Computed values

pyrite-type rhodium diselenide
functional: r2SCAN meta-GGA
average volume per atom: 18.4 A^3/atom
measured: volume 17.84 Å³/atom (diffraction)

Br9 Rb3 Sb2 (space group #164)
functional: optB86b-vdW
average volume per atom: 35.7 A^3/atom
measured: volume 37.89 Å³/atom (diffraction)

rock-salt ZrC (space group Fm-3m)
functional: BEEF-vdW
average volume per atom: 13.1 A^3/atom
measured: volume 12.98 Å³/atom (298 K, diffraction)

D022 VNi3 (space group #139)
functional: MS2
average volume per atom: 10.8 A^3/atom
measured: volume 11.14 Å³/atom (diffraction)

Na1 P2 S6 Yb1 (space group #2)
functional: DFT (PBE)
average volume per atom: 23.4 A^3/atom

orthorhombic dinickel silicide
functional: optB88-vdW
average volume per atom: 11.1 A^3/atom
measured: volume 10.92 Å³/atom (diffraction)

pyrite-type manganese disulfide
functional: PET-OMATPES (a learned potential that was trained on r2SCAN), at its own relaxed structure and not DFT's
average volume per atom: 19.0 A^3/atom
measured: volume 18.76 Å³/atom (diffraction)

terbium indate (space group #185)
functional: DFT-LDA
average volume per atom: 13.6 A^3/atom
measured: volume 14.14 Å³/atom (273 K, diffraction)

Li2PbGeS4 (space group I-42m)
functional: optB88-vdW
average volume per atom: 21.1 A^3/atom

ilmenite FeTiO3 (space group R-3)
functional: rVV10
average volume per atom: 10.6 A^3/atom
measured: volume 10.53 Å³/atom (diffraction)

orthorhombic LaGaO3 (space group Pnma)
functional: optB88-vdW
average volume per atom: 12.1 A^3/atom
measured: volume 11.74 Å³/atom (diffraction)

Co4Nb2O9 (space group P-3c1)
functional: HSE06 hybrid DFT
average volume per atom: 10.9 A^3/atom
measured: volume 10.96 Å³/atom (diffraction)

vacancy-ordered double perovskite Rb2TeBr6 (space group Fm-3m)
functional: LAK
average volume per atom: 35.3 A^3/atom

Ti3SiC2 (space group P63/mmc)
functional: HSEsol
average volume per atom: 11.6 A^3/atom
measured: volume 11.89 Å³/atom (diffraction)

tellurobismuthite (bismuth telluride)
functional: r2SCAN+rVV10
average volume per atom: 35.1 A^3/atom
measured: volume 33.95 Å³/atom (diffraction)

gillespite (BaFeSi4O10)
functional: BEEF-vdW
average volume per atom: 14.9 A^3/atom
measured: volume 14.19 Å³/atom (diffraction)

Ge2 Na2 Se6 Zn1 (space group #140)
functional: r2SCAN meta-GGA
average volume per atom: 26.6 A^3/atom
measured: volume 25.62 Å³/atom (293 K, diffraction)

tetragonal Mn2Sb (space group P4/nmm)
functional: vdW-DF3-opt2
average volume per atom: 15.9 A^3/atom
measured: volume 18.17 Å³/atom (diffraction)

Cr5 Ge3 (space group #140)
functional: HSE06+D3
average volume per atom: 14.8 A^3/atom

V2AlC MAX phase (space group P63/mmc)
functional: r2SCAN0
average volume per atom: 11.5 A^3/atom

bixbyite gadolinium oxide
functional: DFT (PBE)
average volume per atom: 16.0 A^3/atom
measured: volume 15.80 Å³/atom (293 K, diffraction)

hexagonal InGaO3 (space group #194)
functional: HSE06 hybrid DFT
average volume per atom: 11.5 A^3/atom
measured: volume 11.42 Å³/atom (diffraction)

Magnéli phase tetravanadium heptoxide
functional: SCAN
average volume per atom: 10.0 A^3/atom
measured: volume 10.04 Å³/atom (diffraction)

lithium tetraborate (space group #110)
functional: HSEsol
average volume per atom: 8.9 A^3/atom
measured: volume 8.85 Å³/atom (diffraction)